## CuSbS in Pnma, No. 62
HSE results
mean atomic volume: 22.9 Å³/atom

## chromium uranium oxide (Cr2UO6) in P-31m, No. 162
r²SCAN results
mean atomic volume: 11.1 Å³/atom
measured: volume 11.07 Å³/atom (diffraction)

## Sr2La2MgTi3O12 in P1, No. 1
r²SCAN+rVV10 results
mean atomic volume: 12.0 Å³/atom

## scandium oxide (ScO) in Pmmn, No. 59
r²SCAN results
mean atomic volume: 14.4 Å³/atom